First-principles data

With r²SCAN, we obtain for orthorhombic AgCu₄NiSn₂ in Pmm2, No. 25 (ε_[010] = -1%, uniaxial) a mean atomic volume of 14.6 A^3/atom. With r²SCAN, we obtain for rhombohedral Hf₃Ru₄Sb in R-3m, No. 166 a near-Fermi-level density of states (DOS, window half-width ≈ 0.2 eV) of 0.830 states/eV per atom. With PET-MAD-S 1.6 (machine-learned potential), we obtain for Ba2CuAgSb2 in P-6m2 a ΔE_f of -0.89 eV/atom. Calculations on GaVSe4 in Pnc2 with r²SCAN yield a B_0 of 73 GPa. With r²SCAN, we obtain for hexagonal Y₃Ni₂Hg₃ in P-62m, No. 189 a near-Fermi-level density of states (DOS, window half-width ≈ 0.2 eV) of 0.634 states/eV per atom. Calculations on orthorhombic Ta₃Cr₅ in Cmmm, No. 65 with PET-OMat-S (machine-learned potential) yield a Hill-averaged shear modulus G_H of 68.78 GPa, a VRH Young's modulus of 186.0 GPa, a polycrystalline Poisson's ratio ν (Hill average) of 0.352, a longitudinal sound velocity v_l (polycrystalline) of 5.053 km/s, a polycrystalline shear wave velocity of 2.412 km/s and a Debye temperature from elastic wave velocities of 334.3 K. With PET-OMat-S (machine-learned potential), we obtain for monoclinic Cd₃PCl₃ in Pm, No. 6 a ΔE_f of -0.85 eV/atom. Calculations on monoclinic La₄Zr₃ScBi₂Sb₂ in C2, No. 5 with GGA-PBEsol yield a ΔE_f of -0.74 eV/atom. In experiments on unstrained ZrS3 (P21/m), the hole mass is 0.49 m_e (along a, nano-ARPES). Calculations on monoclinic zirconium trisulphide (ZrS₃) in P2₁/m, No. 11 (ε_[001] = -2.25%, uniaxial) with r²SCAN+D3(BJ) (remark: doubtful) yield a directionally averaged hole effective mass (harmonic mean) of 1.569 m_e. With GGA-PBEsol, we obtain for tetragonal CdAu₅P in P4/mmm, No. 123 a B_0 of 138 GPa. With SevenNet-l3i5 (machine-learned potential), we obtain for MgCd3S2Se2 in R-3m (remark: without LO-TO splitting) a highest Γ-point phonon frequency of 257 cm-1. With GGA-PBEsol, we obtain for AlVNb2O8 in Cm (spins alternating (010) planes) a mean atomic volume of 12.1 A^3/atom.